Q: What does GGA-PBE give for MoTi2ZrN4 [R3m]?
A: The cell parameter a is 3.081 Å, the cell length c is 30.23 Å, the theoretical density is 6.795 g/cm3, the mean nearest-neighbour (NN) spacing is 2.159 Å, the shortest Ti–X distance (X in the first shell) is 2.119 Å and the maximum distance from Ti to its first-shell neighbors is 2.164 Å.

Task: estimate the GGA-PBEsol result for a two-dimensional (2D) nanosheet of GeS (germanium monosulfide).
Answer: average in-plane Young's modulus Y2D 68.31 N/m

Task: estimate the GGA-PBE result for Sn2AuAgNi4 [P4/mmm] (-0.75% biaxial strain in the (001) plane).
Answer: εzz (z normal to the (001) plane) 1.383 %

Q: What does PBE+rVV10L give for WGe2 [I4/mmm]?
A: The theoretical electronic band gap is 0.00 eV.

Task: estimate the GGA-PBEsol result for Pb3S2Se [I4/mmm] (+0.5% biaxial strain in the (001) plane).
Answer: cell parameter a 4.246 Å, cell length c 17.89 Å, theoretical density 7.874 g/cm3, mean nearest-neighbour (NN) spacing 2.946 Å, shortest Se–X distance (X in the first shell) 3.003 Å and maximum distance from Se to its first-shell neighbors 3.039 Å

In the lab, WO3 (phase not stated) shows a Debye temperature of 380 K (1 to 55 K, calorimetric, heat capacity).
Task: estimate the r²SCAN result for WO3 (tungsten trioxide) [Pm-3m].
Answer: polycrystalline Poisson's ratio ν (Hill average) 0.274, polycrystalline longitudinal sound velocity 7.916 km s⁻¹, aggregate shear-wave velocity VS 4.417 km s⁻¹ and Debye temperature from elastic constants 610.3 K

Task: estimate the r²SCAN result for Si2CGe [P3m1] (-3.6% uniaxial strain along [0001]).
Answer: electronic DOS in a window of about ±0.2 eV centered on the Fermi energy 0.157 states/eV per atom, average Fermi velocity 4.151 10⁵ m/s, E_strain 20.05 meV/atom and applied uniaxial stress (σ > 0 for tension) -12.00 GPa

Q: What does r²SCAN give for Pt3W [I4/mmm] (-0.75% biaxial strain in the (001) plane)?
A: The softest optical mode frequency at q = 0 (negative if unstable) is 105.3 cm⁻¹.

Q: What does PBEsol+D3(BJ) give for β-magnesium chloride (+0.5% biaxial strain in the (0001) plane)?
A: The hole eff. mass (directional harmonic avg.) is 0.945 m_0, the E_strain is 0.282 meV/atom and the average in-plane normal stress (+ tensile, − compressive) is 0.426 GPa.

Task: estimate the GFN1-xTB (tight binding) result for ordered W0.25Mo0.75S2 [P-6m2] (-0.75% uniaxial strain along [11-20]) (remark: doubtful: it relaxed to a cell whose proportions differ from the given one's by over 8%).
Answer: hole eff. mass (directional harmonic avg.) 0.871 m_0, E_strain 0.480 meV/atom and applied uniaxial stress (σ > 0 for tension) -1.173 GPa

Task: estimate the GGA-PBE result for WHfO5 [Pm] (+3% biaxial strain in the (100) plane) (remark: doubtful).
Answer: E_strain 15.10 meV/atom

Task: estimate the PBE+rVV10L result for PtZrS4 [P2/m] (-1% biaxial strain in the (100) plane).
Answer: hole eff. mass (directional harmonic avg.) 0.522 m_0

Q: What does MACE-MPA-0 (machine-learned potential) give for GaAl2InO6 [R3]?
A: The formation energy is -2.47 eV/atom.

Q: What does GGA-PBE give for CoMnLa [Imma] (-1.5% biaxial strain in the (001) plane)?
A: The electronic DOS in a window of about ±0.2 eV centered on the Fermi energy is 0.888 states/eV per atom, the spin polarization around the Fermi energy is -9.78 %, the highest spin magnetic moment among all atomic sites is 2.782 μ_B, the E_strain is 2.273 meV/atom and the average in-plane normal stress (+ tensile, − compressive) is -1.317 GPa.

Q: What does r²SCAN give for SiO2 [Ima2] (+2% biaxial strain in the (001) plane) (remark: doubtful)?
A: The hole eff. mass (directional harmonic avg.) is 3.085 m_0.

In experiments on unstrained C (Fd-3m), the volume is 5.67 Å³/atom (313 K, diffraction).
Task: estimate the AIREBO (force field) result for cubic diamond (carbon) (+1% biaxial strain in the (111) plane).
Answer: V/N 5.7 A^3/atom

In experiments on HfGeO4 (I41/a), the volume is 10.34 Å³/atom (diffraction).
Task: estimate the WC result for HfGeO4 (hafnium germanate) [Cmmm].
Answer: V/N 11.1 A^3/atom

Q: What does HSE06@PBE give for a two-dimensional (2D) nanosheet of SnZnBr6?
A: The theoretical direct band gap is 3.244 eV.

Task: estimate the GGA-PBEsol result for PtMo [P-6m2] (at 8 GPa).
Answer: electronic DOS in a window of about ±0.2 eV centered on the Fermi energy 0.729 states/eV per atom and average Fermi velocity 5.868 10⁵ m/s

Q: What does WC give for Li4SiCO6 [C2] (remark: doubtful: it relaxed to a cell whose proportions differ from the given one's by over 8%)?
A: The theoretical direct band gap is 4.029 eV.

Task: estimate the r2SCAN+rVV10 result for CdIn2F4 [I4/mmm].
Answer: theoretical direct band gap 2.845 eV

Q: What does DFT-LDA give for VSn2Se6 [P-3m1]?
A: The formation energy is -0.41 eV/atom.

Experimentally, AuTeI (P21/c) has an optical gap of 0.9 eV (approximate value, spectral reflectance).
Q: What does PBE+D4 give for AuTeI [P21/c]?
A: The theoretical direct band gap is 0.879 eV.

Task: estimate the GGA-PBE result for KLiTaNbO6 [R3] (remark: doubtful: it includes the strain energy of another functional's geometry).
Answer: formation energy -2.59 eV/atom

Q: What does PBE+D3(BJ) give for Mo3WS5Se3 [Cm] (+0.8% biaxial strain in the (100) plane)?
A: The theoretical electronic band gap is 0.73 eV.

Task: estimate the DFT-LDA result for Al4Cu [R-3m].
Answer: V/N 14.6 A^3/atom

In experiments on unstrained SnMn3C (cubic antiperovskite, Pm-3m), the ordered moment is 2.4 μB (powder, for Mn, neutron diffraction).
Q: What does LAK give for SnMn3C [Pm-3m] (-1% biaxial strain in the (001) plane)?
A: The electronic DOS in a window of about ±0.2 eV centered on the Fermi energy is 0.546 states/eV per atom, the spin polarization around the Fermi energy is -50.14 % and the highest spin magnetic moment among all atomic sites is 3.060 μ_B.

Task: estimate the GGA-PBE result for CsCdClI2 [Pmmm] (-1% biaxial strain in the (010) plane) (remark: doubtful).
Answer: effective mass of electrons 0.43 m_0

Task: estimate the GGA-PBEsol result for ordered Si0.5Ge0.2Sn0.3 [R3m].
Answer: V/N 24.4 A^3/atom

Task: estimate the SevenNet-l3i5 (machine-learned potential) result for GaMn3Li2O8 [R-3m] (at 4 GPa).
Answer: V/N 10.1 A^3/atom

Task: estimate the GGA-PBE result for GaYSc3N5 [R3m].
Answer: hole eff. mass (directional harmonic avg.) 0.571 m_0

Q: What does HSE give for Sc2Ge2Te5 [P-3m1] (-3.6% uniaxial strain along [0001])?
A: The theoretical electronic band gap is 0.86 eV.